Computed values

Ge3As4 (P63/m) by PET-MAD-S 1.6 (machine-learned potential) -> V/N 27.1 Å³/atom
Cs2TiBr5I (I4mm), +0.5% (110) biaxial strain by DFT-HSE06 -> V/N 38.5 Å³/atom
ordered HgSe0.5Te0.5 (Pmmn) by DFT-PBEsol -> V/N 25.0 Å³/atom
intermetallic AgLa3Y2 (P4/mmm) by mBEEF -> V/N 32.9 Å³/atom
SrZnO2 (strontium zinc oxide) (R-3m), -1% (10-10) biaxial strain by DFT-r2SCAN -> V/N 18.6 Å³/atom; vs experiment: unstrained SrZnO2 (Pnma): volume = 13.90 Å³/atom (diffraction)
Cs2KAl3Bi3H3 (R3) by DFT-HSE06 -> V/N 29.2 Å³/atom
Ti2CB (P-3m1) by DFT (LDA) -> V/N 10.4 Å³/atom
Mo2RuNi (Cmmm) by DFT-HSE06 -> V/N 13.6 Å³/atom
Mg2Hg2Se3Te (P3m1) by HSEsol -> V/N 28.7 Å³/atom
Hf2BSe MAX phase by SevenNet-0 (machine-learned potential) -> V/N 16.4 Å³/atom
HfVS2Se2 (C2/m) by rVV10 -> V/N 21.8 Å³/atom
intermetallic GdIr3Pt2 (P6/mmm) by DFT-PBEsol -> V/N 17.3 Å³/atom